PET-OMat-S (machine-learned potential) predicts that orthorhombic Ti3Pt in Cmcm has a volume of 17 Å³ per atom. In experiments on Ti3Pt (Pm-3n), the volume is 15.91 Å³/atom (diffraction).
PET-OMat-S (machine-learned potential) gives CrAu3 in Pm-3m (remark: without LO-TO splitting) a highest zone-center phonon of 172 cm⁻¹.
HSE06 predicts that monoclinic CdClI in C2/m has a calculated band gap of 3.4 eV.
TASK predicts that tetragonal Be2SSe in I-42d (-3% equibiaxial strain in (100)) has a hole mass (harmonic mean over directions) of 0.478 m_e.
rVV10 gives triclinic C8H5ClP4 in P-1 a formation energy of 0.1 eV per atom.
HSE06 gives A15 V3Co a calculated band gap of 0.0 eV.
r²SCAN+rVV10 predicts that rhombohedral ZrTiPd2Si2 in R3m (+2.4% equibiaxial strain in (11-20)) (remark: doubtful) has an electron effective mass of 1.12 electron masses.
GW (G0W0@r²SCAN) predicts that orthorhombic CSe2 in Cmce has a calculated band gap of 4.7 eV.
BEEF-vdW predicts that tetragonal AgSnBi in I4mm has a density of states within about 0.2 eV of the Fermi level of 0.463 states/eV per atom.
r2SCAN gives tetragonal MnAg3 in P4/mmm a density of states within about 0.4 eV of the Fermi level of 0.402 states/eV per atom and a largest spin moment on one atom of 4.272 μB.
SG4 gives hexagonal Zr2Pt2GaAl in P-6m2 a formation energy of -1.0 eV per atom.
r2SCAN predicts that orthorhombic VPdSi in Pnma (remark: doubtful; without LO-TO splitting) has a highest zone-center phonon of 413 cm⁻¹.